First-principles data

Formula, Space group, System, Theory, Remark, Result, lab value
Mn4AuC2As, P-6m2, -, HSE12s, -, magnetic moment per atom 1.7 μB per atom, -
BaCaZn, -, "(100) film, about 14 Å thick (on the ordered crystal's own axes), with Mg for the outermost Ca", HISS+SOC, -, DOS within ~0.2 eV of EF 0.830 states/eV per atom, -
hexagonal ScCu3Ga2(10-10) surface, P63/mmc, 7.2 Å slab, r²SCAN, -, vacuum work function 4.4 eV, -
monoclinic Sc2Bi2Sb2Te9, Cm, -, rVV10, -, average volume per atom 34 Å³/atom, -
monoclinic Au6Ag15Zn10Ni2, C2/m, pair arrangement: intermediate, GGA-PBEsol, doubtful, pair interaction energy E_int (negative values indicate attraction) 0.048 eV, -
tetragonal NdRhSi3(100) surface, I4mm, 4.2 Å slab, GGA-PBEsol, -, magnetic moment per atom 0.7 μB per atom, -
tetragonal MgZn2SSe2, I-4m2, "neutral vacant Se site (VSe), pure-element reservoirs, 54-atom supercell", LDA, doubtful: it includes the strain energy of another functional's geometry, formation energy 4.1 eV, -
trigonal Sc2O(11-20) surface, P-3m1, 6.4 Å slab, LDA, -, vacuum work function 2.5 eV, -
antiperovskite Ca3SnO, -, "Y on the Ca site (YCa), 1/21 substitution", r²SCAN, -, cell length a 4.814 angstrom; average bond length at the dopant site (2 nearest neighbors) 2.327 angstrom; ΔV/V (per-atom volumes) -0.226 %, -
SnAt2, -, "In substituting for Sn in a sheet, 1 in 12", GGA-PBEsol, -, total magnetization of the cell 1 Bohr magnetons; maximum spin magnetic moment on a single atom 0.295 Bohr magnetons, -
GaAl4N5, I4/m, -, MS0, -, average volume per atom 8 Å³/atom, -
tetragonal AuCu2In, I-4m2, "neutral vacant In site (VIn), supercell of 36 atoms", r²SCAN, -, DOS within ~0.4 eV of EF 0.287 states/eV per atom, -
tetragonal Nb5S4(101) surface, I4/m, 9.3 Å slab, GGA-PBEsol, -, DOS within ~0.2 eV of EF 0.669 states/eV per atom, -
enargite-type Cu3SbS4, -, "Al on the Cu site (AlCu) (site 2 of 2), 1/12 substitution", r²SCAN, -, ΔE_sub -1.6 eV, -
cubic ScRhCu4, F-43m, "neutral Rh-on-Cu antisite (RhCu), supercell of 24 atoms", MS-B86bl, -, DOS within ~0.4 eV of EF 0.553 states/eV per atom, -
monoclinic TiMo3Ge7Si, Pm, "neutral Ti-on-Mo antisite (TiMo) (site 3 of 3), supercell of 24 atoms", r²SCAN+SOC, -, DOS within ~0.4 eV of EF 0.434 states/eV per atom, -
Ag2Cu2Al, P3m1, "neutral Al-on-Cu antisite (site 2 of 4), 40-atom cell", r²SCAN, -, DOS within ~0.4 eV of EF 0.257 states/eV per atom, -
tetragonal ScNi2Cu4(101) surface, I4/mmm, 11.2 Å slab, PET-OMat-S (machine-learned potential), -, surface energy γ 1.8 J/m^2, -
tetragonal Mn2Ga5, P4/mbm, -, GGA-PBEsol, -, DOS within ~0.4 eV of EF 0.454 states/eV per atom; electron spin polarization in an energy window around EF -21.37 %; maximum spin magnetic moment on a single atom 2.077 Bohr magnetons, "ordered moment 1.777 μB (for Mn, neutron diffraction)"
rhombohedral V4Mo(0001) surface, R-3m, 17.4 Å slab, HSE12s, -, DOS within ~0.2 eV of EF 1.151 states/eV per atom, -
Ti2TaNbN4, I4/mmm, -, optB88-vdW, -, DOS within ~0.4 eV of EF 0.454 states/eV per atom, -
trigonal Cu3Ru3NbIr, P3m1, -, OFR2, doubtful: it includes the strain energy of another functional's geometry, formation energy from the elements 0.0 eV per atom, -
trigonal NaCuTiF6, P312, -, r²SCAN, doubtful: the cell and its end members may not have kept one structure, alloy formation enthalpy from the P-31m parent compounds Na2TiF6 and Cu2TiF6 3.039 meV atom⁻¹, -
orthorhombic ordered Ba0.5Ca0.5RuO3, Pmn21, -, SevenNet-0 (machine-learned potential), -, aggregate shear-wave velocity VS 2.780 km s⁻¹; θD^el 398.8 K, -